Simulation summary

Sn2SiC (P3m1, no. 156), under uniaxial strain of -1% in the [0001] direction / DFT-r2SCAN / electronic DOS in a window of about ±0.2 eV centered on the Fermi energy: 0.115 states/eV per atom
YNi (Cmcm) / MS-B86bl / electronic DOS in a window of about ±0.2 eV centered on the Fermi energy: 0.736 states/eV per atom / average v_F: 3.771 10⁵ m/s
ZrPtSe3Te (P3m1, no. 156) / LDA (VWN) / electronic DOS in a window of about ±0.2 eV centered on the Fermi energy: 0.196 states/eV per atom
BaMn2Bi2 (P-3m1, no. 164) / DFT-r2SCAN (remark: not the ground state) / electronic DOS in a window of about ±0.2 eV centered on the Fermi energy: 0.172 states/eV per atom / spin polarization near the Fermi level: -44.45 % / highest spin moment of any atom: 4.645 μB [experiment: BaMn2Bi2 (I4/mmm): ordered moment = 3.83 μB (for Mn, at 4 K, by neutron diffraction, on a single crystal)]